DFT results

- RbPrSe₂ (R-3m, rhombohedral), under 1 GPa: PBEsol mean Fermi velocity 0.434 10⁵ m/s, spin polarisation near the Fermi level 100 %, largest spin moment on one atom 1.929 μB
- Mg2Hg2S3Te (R3m): PET-MAD-S 1.6 (machine-learned potential) shear modulus (Hill average) 15.47 GPa, Young's modulus (Hill average) 41.98 GPa, elastic constant C11 75.06 GPa, elastic constant C12 38.73 GPa, elastic constant C13 32.52 GPa, elastic constant C33 81.24 GPa
- BiTaO₄ (I4₁/amd, tetragonal): MACE-MPA-0 (machine-learned potential) energy of formation -2.3 eV per atom
- MgZn₂O₃ (I-4m2, tetragonal), (110) in-plane biaxial strain of -1%: rigid-ion Morse (force field) energy relative to the unstrained cell 0.573 meV/atom, mean in-plane stress, positive in tension -0.793 GPa
- RbCrS₂O₈ (P-3, trigonal): HSE06 largest spin moment on one atom 2.848 μB
- C10H10O2S2 (C2/c), -1.5% biaxial strain in the (010) plane: r2SCAN+rVV10 energy relative to the unstrained cell 0.528 meV/atom, mean in-plane stress, positive in tension -0.606 GPa
- CuNi₅Mn₂ (I4/mmm, tetragonal): r2SCAN energy of formation -0.2 eV per atom
- Ag₃Rh₃Cu₆Al₄ (Cm, monoclinic): PBEsol density of states within about 0.4 eV of the Fermi level 0.302 states/eV per atom
- YPd₂Pb₂ (I4/mmm, tetragonal): LDA calculated band gap 0.0 eV
- alpha-CF₄, under 2 GPa: r2SCAN+D4 volume 11 Å³ per atom [experimental value: CF4 (C2/c) at ambient pressure: volume = 13.28 Å³/atom (diffraction)]
- CsCl-type AlFe: PBEsol density 5.967 g/cm³, mean distance to the nearest neighbour 2.465 Å, lattice constant a 2.846 Å, mean distance from the Al site to its 12 nearest neighbours 2.592 Å [experimental value: density = 5.56 g/cm³, a = 2.909 Å (CsCl type)]
- Co₂Rh₄Ni₅ (P-1, triclinic): PBEsol energy of formation 0.0 eV per atom
- CsKH₂I₄ (I422, tetragonal): r2SCAN (remark: doubtful) hole mass (harmonic mean over directions) 0.922 m_e
- SnSiO₄ (P312, trigonal): PBEsol mean electron mass 0.57 electron masses
- CN6O (Pnma): rev-vdW-DF2 (remark: doubtful: the pseudopotential, basis or grid may have caused an error) volume 13 Å³ per atom [experimental value: volume = 13.58 Å³/atom (150 K, diffraction)]
- Bi₂SnGeSb₂Te₈ (Pm, monoclinic): r2SCAN+rVV10 volume 33 Å³ per atom
- Cu2In4AsPSe4 (C222): HSE06 (remark: doubtful: it includes the strain energy of another functional's geometry) energy of formation -0.5 eV per atom
- montroydite (HgO), (010) in-plane biaxial strain of -2.4%: r2SCAN+D3(BJ) (remark: doubtful) hole mass (harmonic mean over directions) 1.138 m_e
- Mg₂ZrPbO₆ (R3, rhombohedral), (0001) in-plane biaxial strain of +3%: HSE06 calculated smallest direct gap 3.782 eV, hole mass (harmonic mean over directions) 2.017 m_e, energy relative to the unstrained cell 20.35 meV/atom, mean in-plane stress, positive in tension 9.298 GPa
- MgPdRuGe₂ (I-4m2, tetragonal): OFR2 (remark: doubtful: it includes the strain energy of another functional's geometry) energy of formation -0.3 eV per atom
- Co₂Ni₉As (P4/mmm, tetragonal), (001) in-plane biaxial strain of -0.8%: CHGNet 0.3.0 (machine-learned potential) volume 11 Å³ per atom
- Ru₂CoAl₂ (I4/mmm, tetragonal): r2SCAN+rVV10 density of states within about 0.2 eV of the Fermi level 0.347 states/eV per atom, spin polarisation near the Fermi level -2.06 %, largest spin moment on one atom 2.274 μB
- Mg2CdZnTe4 (C2): PBEsol mean electron mass 0.12 electron masses
- Sr3Mg2Bi4 (C2/m): PBEsol energy of formation -0.7 eV per atom